With DFT (LDA), we obtain for Hᵢ⁰ in antarcticite (CaH₁₂O₆Cl₂) (cell size N_atoms = 42) (remark: doubtful: the cell's symmetry or starting geometry may have kept it from a lower structure) a calculated widest DOS gap near the Fermi level EF of 5.180 eV and a calculated E_gap (HOMO-LUMO) of 0.000 eV. Calculations on V(In)⁰ (site 1 of 2) in MgIn₂HfO₆ (space group R3) (cell size N_atoms = 40) with N12-SX yield a calculated widest DOS gap near the Fermi level EF of 2.245 eV, a calculated E_gap (HOMO-LUMO) of 1.864 eV, a net magnetic moment of the simulation cell (spin only) of 3 μ_B and a highest spin magnetic moment among all atomic sites of 0.635 μ_B. Calculations on V substituting for Ta in Ta2O5 (space group Pmmn) (25% V) with DFT-HSE06 yield a calculated widest DOS gap near the Fermi level EF of 3.139 eV and a calculated E_gap (HOMO-LUMO) of 3.139 eV. When undoped Ta2O5 (phase not stated) is measured, the band gap is 4.0 eV (approximate). Calculations on Ga₃AlPAs₃ (space group Pmm2) with DFT-HSE06 yield a calculated widest DOS gap near the Fermi level EF of 1.911 eV and a calculated E_gap (HOMO-LUMO) of 1.911 eV. Calculations on Ag substituting for Zn (site 2 of 2) in Zn3V2O8 (space group Cmce) (1 in 6) with r²SCAN+D3(BJ)-ATM (remark: doubtful) yield a calculated widest DOS gap near the Fermi level EF of 1.779 eV. When undoped Zn3V2O8 (Cmce) is measured, the band gap is 2.96 eV (powder, UV-vis absorption edge with integrating sphere). Calculations on PbHfO₃ (space group Ima2) with DFT-PBEsol yield a calculated widest DOS gap near the Fermi level EF of 1.998 eV and a calculated E_gap (HOMO-LUMO) of 1.998 eV. Experiment gives PbHfO3 (perovskite, Pbam) a band gap of 3.4 eV (optical measurement). With HSEsol, we obtain for Fe(Si) in B20 RuSi (1 out of 16) a calculated widest DOS gap near the Fermi level EF of 0.396 eV, a calculated E_gap (HOMO-LUMO) of 0.000 eV, a net magnetic moment of the simulation cell (spin only) of 4 μ_B and a highest spin magnetic moment among all atomic sites of 3.585 μ_B. In experiments on undoped RuSi (P213), the band gap is 0.26 eV (electrical transport). With DFT-HSE06, we obtain for F substituting for S (site 1 of 3) in Sr2Hf3S8 (space group C2/m) (1 in 16) a calculated widest DOS gap near the Fermi level EF of 2.522 eV and a calculated E_gap (HOMO-LUMO) of 0.000 eV.